Simulation summary

| crystal | symmetry | system | theory | result |
|---|---|---|---|---|
| KNi2S2(101) slab | I4/mmm | - | PBE | E_vac − E_F 4.22 eV |
| BaSrSi2O6 | P2_1 | pH: 7 | a Pourbaix diagram (r2SCAN, with tabulated energies of ions and oxides) | ΔG_pbx (pH 7, 1.23 V) 0.20 eV/atom; atomic fraction lost to dissolution or gas evolution at pH 7 and 1.23 V (excluding O and H) 100 %; volume of oxygen-bearing solid decomposition products relative to the original volume at 1.23 V and pH 7 0.0 |